First-principles data

PBE+D3(BJ) predicts that an I_Se center (site 6 of 7) in Ta₂W₂Se₇Te (P1) (1 in every 14 substituted) has a substitution energy of 0.13 eV. DFT-PBEsol gives Pb₂HfTiO₆ (P4mm) a lattice constant a of 5.628 Å and a lattice constant c of 4.221 Å. DFT-PBEsol predicts that the (11-20) surface of CdPbSSe (R3m) (6.1 Å film) has a surface energy of 0.38 J/m2. DFT-r2SCAN gives an Oᵢ⁰ center in rock-salt magnesium oxide (calculated in a cell of 54 atoms) a calculated widest gap near the Fermi level of 5.314 eV and a calculated gap between filled and empty levels of 5.314 eV. As measured, undoped MgO (Fm-3m) has a band gap of 7.8 eV.